Computed values

1. Be1 Cd3 Se4 (P-43m): DFT (r2SCAN) G-modulus 21 GPa, Young's modulus E 56 GPa
2. Y3MgAl (P42nm): DFT (r2SCAN) G-modulus 28 GPa, Young's modulus E 72 GPa
3. Nb1 Te3 (Cmcm): r2SCAN+rVV10 G-modulus 26 GPa, Young's modulus E 65 GPa
4. Co9 Ho1 Mg2 (01-12) surface (R-3m): DFT (r2SCAN) E_vac − E_F 4.23 eV
5. Co1 Ga1 Hf4 (P4/nbm): r2SCAN, from the optical spectrum free-carrier plasma energy 3.23 eV
6. B4 Mn2 Ta1 (Immm): DFT (r2SCAN) cell volume per atom 8.8 A^3/atom
7. F5 Ga1 Mg1 (C2/c): r2SCAN0 E_form -3.35 eV per atom
8. cubic CaGeO3 perovskite (Pm-3m): DFT (r2SCAN) cell volume per atom 10.4 A^3/atom; vs experimental value: CaGeO3 (Pnma): volume 10.32 Å³/atom (diffraction)
9. Na5AsSe4Br2 (Amm2): r2SCAN+rVV10 volumetric mass density 3.30 g/cm3, energy relative to competing phases 58 meV atom⁻¹, E_coh 2.98 eV per atom
10. Cd1 Cu1 F7 Ra1 (P2_1/c): r2SCAN+U G-modulus 21 GPa, Young's modulus E 57 GPa
11. Ba2GdNbO6 (I4/m): DFT (r2SCAN) volumetric mass density 6.71 g/cm3, energy relative to competing phases -56 meV atom⁻¹, E_coh 6.50 eV per atom
12. NiSc7Br12 (R-3): hybrid DFT (HSE06) calculated energy band gap 1.00 eV